Computed values

Calculations on tetragonal Bi2SnAl4Te (I-42m, no. 121) with r2SCAN+rVV10 yield a volume of 31 Å³/atom.

With r2SCAN meta-GGA, we obtain for NiAlSi (F-43m) a volume of 14 Å³/atom.

Calculations on hexagonal Al3V12C8 (P63/mcm, no. 193) with DFT (PBEsol) yield a volume of 11 Å³/atom.

Calculations on monoclinic CdKGe (P21/c, no. 14) with r2SCAN meta-GGA yield a volume of 28 Å³/atom.

With r2SCAN+rVV10, we obtain for orthorhombic HfNiTe2 (Cmce, no. 64) a volume of 24 Å³/atom.

Calculations on orthorhombic IrLa3Si2 (Pnma, no. 62) with r2SCAN meta-GGA yield a volume of 26 Å³/atom.

With r2SCAN meta-GGA, we obtain for rhombohedral Hf3N (R-3c, no. 167) a volume of 17 Å³/atom.

Calculations on monoclinic lanthanum arsenate (P21/c, no. 14) with r2SCAN+rVV10 yield a volume of 13 Å³/atom.

Calculations on orthorhombic PtNi3 (Pmmm, no. 47) with r2SCAN meta-GGA yield a volume of 12 Å³/atom.

Calculations on CdGeO3 ilmenite (R-3) with r2SCAN meta-GGA yield a volume of 11 Å³/atom. Measurements on CdGeO3 (C2/c) find a volume of 13.41 Å³/atom (diffraction).

Calculations on monoclinic Pt2SrAs2 (P21/c, no. 14) with r2SCAN+rVV10 yield a volume of 20 Å³/atom.

With r2SCAN+rVV10, we obtain for orthorhombic In3AgSb2Te2 (Cmm2, no. 35) a volume of 34 Å³/atom.

With r2SCAN meta-GGA, we obtain for ScTi15N8 (Imm2) a volume of 12 Å³/atom.

Calculations on monoclinic Zr12CoCa7O32 (Cm, no. 8) with r2SCAN meta-GGA yield a volume of 14 Å³/atom.

Calculations on Lu2MoTc3 (P63/mmc) with r2SCAN meta-GGA yield a volume of 18 Å³/atom.

Calculations on Zn16Si15CAs16P16 (C2) with r2SCANh yield a volume of 20 Å³/atom.